{"formula": "trigonal Ca₃Ni₂Zn₂Sb₄", "sg": "P3̄m1", "xc": "MGGAC", "electronic DOS in a window of about ±0.4 eV centered on the Fermi energy [states/eV per atom]": 0.536}
{"formula": "tetragonal ScHfGa₆", "sg": "P4/mmm", "case": "neutral hafnium-on-scandium antisite, periodic cell with 32 atoms", "xc": "PBEsol", "remark": "doubtful", "electronic DOS in a window of about ±0.4 eV centered on the Fermi energy [states/eV per atom]": 0.327}
{"formula": "monoclinic IrGe₄", "sg": "C2/c", "xc": "r²SCAN", "electronic DOS in a window of about ±0.4 eV centered on the Fermi energy [states/eV per atom]": 0.296}
{"formula": "NbMnAu2", "sg": "P4/mmm", "case": "neutral H interstitial, 32-atom cell", "xc": "HSE06", "electronic DOS in a window of about ±0.4 eV centered on the Fermi energy [states/eV per atom]": 0.430, "total spin moment ms of the cell [μB]": 0.000, "maximum atom-resolved spin moment [μB]": 4.432}
{"formula": "trigonal SrAlSi₂", "sg": "P3̄m1", "case": "tin incorporated on the aluminum sublattice, 5.56% Sn doping", "xc": "WC", "electronic DOS in a window of about ±0.4 eV centered on the Fermi energy [states/eV per atom]": 0.218}
{"formula": "rhombohedral HfZrTaSe₆", "sg": "R3", "xc": "MS-B86bl", "electronic DOS in a window of about ±0.4 eV centered on the Fermi energy [states/eV per atom]": 0.381}
{"formula": "rhombohedral Zr₂S₃", "sg": "R3̄", "case": "hafnium incorporated on the zirconium sublattice (site 2 of 3), 1-in-16 replacement", "xc": "GFN1-xTB (tight binding)", "remark": "doubtful: it relaxed to a cell whose proportions differ from the given one's by over 8%", "electronic DOS in a window of about ±0.4 eV centered on the Fermi energy [states/eV per atom]": 2.624}
{"formula": "orthorhombic SrRh₂Zn₂", "sg": "Fmmm", "case": "indium incorporated on the zinc sublattice (5-fold site), 1-in-12 replacement", "xc": "HSE06", "electronic DOS in a window of about ±0.4 eV centered on the Fermi energy [states/eV per atom]": 0.332}
{"formula": "hexagonal BaSr₄InAl₅", "sg": "P6̄m2", "case": "gallium incorporated on the aluminum sublattice (3-fold site), 1-in-20 replacement", "xc": "HSE06", "electronic DOS in a window of about ±0.4 eV centered on the Fermi energy [states/eV per atom]": 0.501}
{"formula": "tetragonal Mg₂Pt₉Sn", "sg": "P4/mmm", "case": "neutral missing platinum atom (site 3 of 4), periodic cell with 24 atoms", "xc": "PBEsol", "electronic DOS in a window of about ±0.4 eV centered on the Fermi energy [states/eV per atom]": 0.706}
{"formula": "tetragonal MgZr₆Al", "sg": "P4/mmm", "case": "tin incorporated on the aluminum sublattice, 1-in-4 replacement", "xc": "optB88-vdW", "electronic DOS in a window of about ±0.4 eV centered on the Fermi energy [states/eV per atom]": 0.993}
{"formula": "tetragonal HfTa₃C₄", "sg": "I4/mmm", "case": "vanadium incorporated on the tantalum sublattice (site 1 of 2), 1-in-12 replacement", "xc": "HSE06", "electronic DOS in a window of about ±0.4 eV centered on the Fermi energy [states/eV per atom]": 0.247}
{"formula": "cubic MgYCu₂", "sg": "Fm3̄m", "case": "palladium incorporated on the copper sublattice, 12.5% Pd doping", "xc": "HSE06", "electronic DOS in a window of about ±0.4 eV centered on the Fermi energy [states/eV per atom]": 0.560}
{"formula": "orthorhombic Nb₂WReSe₈", "sg": "Pmm2", "case": "indium incorporated on the rhenium sublattice, 1-in-4 replacement", "xc": "rVV10", "electronic DOS in a window of about ±0.4 eV centered on the Fermi energy [states/eV per atom]": 0.473, "spin polarization ratio near the Fermi energy [%]": -1.02, "maximum atom-resolved spin moment [μB]": 0.137}
{"formula": "Ag3ZnIn3", "sg": "P63/mmc", "case": "Ga substituting for Zn, 1 in 4", "xc": "HSE06", "electronic DOS in a window of about ±0.4 eV centered on the Fermi energy [states/eV per atom]": 0.290}
{"formula": "BaMg2Ga6", "sg": "Immm", "case": "Zn substituting for Ga (3-fold site), 1 in 24", "xc": "LDA", "electronic DOS in a window of about ±0.4 eV centered on the Fermi energy [states/eV per atom]": 0.336}
{"formula": "Mg4Au2Sn", "sg": "R-3m", "xc": "OFR2", "electronic DOS in a window of about ±0.4 eV centered on the Fermi energy [states/eV per atom]": 0.328}
{"formula": "cubic SRO", "measured": "SrRuO3 (Pnma): ordered moment = 1.4 μB (for Ru, at a low temperature, by neutron diffraction, on a powder)", "xc": "LDA+SOC", "electronic DOS in a window of about ±0.4 eV centered on the Fermi energy [states/eV per atom]": 0.733, "maximum atom-resolved spin moment [μB]": 0.743, "maximum absolute local orbital moment [μB]": 0.021}
{"formula": "tetragonal Ca₈BiSb₅", "sg": "I4̄", "case": "aluminum incorporated on the antimony sublattice (site 1 of 2), 1-in-10 replacement", "xc": "TASK", "electronic DOS in a window of about ±0.4 eV centered on the Fermi energy [states/eV per atom]": 0.241}
{"formula": "Sb8Te3", "sg": "C2/m", "xc": "r²SCAN+D3(BJ)", "electronic DOS in a window of about ±0.4 eV centered on the Fermi energy [states/eV per atom]": 0.159}
{"formula": "La3RhPt2Sn3", "sg": "P31m", "case": "neutral Pt interstitial, 27-atom cell", "xc": "PBEsol", "electronic DOS in a window of about ±0.4 eV centered on the Fermi energy [states/eV per atom]": 0.437}
{"formula": "rhombohedral Ti₂RhNiSb₂", "sg": "R3m", "xc": "r²SCAN", "electronic DOS in a window of about ±0.4 eV centered on the Fermi energy [states/eV per atom]": 0.854}
{"formula": "CaCu3S3", "sg": "R-3", "case": "Pb substituting for Ca, 1 in 4", "xc": "r²SCAN", "electronic DOS in a window of about ±0.4 eV centered on the Fermi energy [states/eV per atom]": 0.601}
{"formula": "hexagonal Ga₂AlN₂P", "sg": "P6₃mc", "case": "neutral missing aluminum atom, periodic cell with 36 atoms", "xc": "r²SCAN", "electronic DOS in a window of about ±0.4 eV centered on the Fermi energy [states/eV per atom]": 0.190}